La2AuSb (P4/mmm) was studied in DFT (PBEsol), where its density equals 8.991 g/cm³, its mean distance to the nearest neighbour equals 3.299 Å, its lattice constant a equals 5.254 Å, its lattice constant c equals 3.991 Å and its mean distance from the La site to its 8 nearest neighbours equals 3.299 Å.

CaScAg2Pb2 (P-3m1, No. 164) was studied in r2SCAN meta-GGA (remark: without LO-TO splitting), where its top optical phonon equals 196 cm⁻¹.

Within PET-OMAD-S (machine-learned potential), iron arsenide sulfide (FeAsS) (P2_1/c, No. 14) (at a pressure of 1.5 GPa) is found to have a bulk modulus of 155 GPa. Experimentally, FeAsS (P21/c) has a bulk modulus of 123 GPa (powder, synchrotron X-ray diffraction in a diamond anvil cell to 28.2 GPa).

TaMn2Ga (P4/mmm) was studied in r2SCAN meta-GGA, where its volume equals 13.7 Å³ per atom.

lonsdaleite germanium (+2% axial strain along [1-100] at fixed cross-section) was studied in Tersoff (force field) (remark: without LO-TO splitting), where its top optical phonon equals 325 cm⁻¹. Experiment gives unstrained Ge (4-layer polytype, P63/mmc) a highest zone-centre phonon of 299 cm⁻¹ (powder, Raman).

Within r2SCAN+rVV10+SOC, Mg4Pt2GaSi (P-6m2, No. 187) is found to have a density of states within about 0.2 eV of the Fermi level of 0.148 states/eV per atom.

Within HSE06+D3(BJ), Al2SSe2 (I4_1md, No. 109) is found to have a calculated band gap of 3.54 eV.

LaAuSe2 (Pnnm, No. 58) (lattice parameters set to LaAuS2 values) was studied in TPSSh, where its calculated smallest direct gap equals 1.999 eV.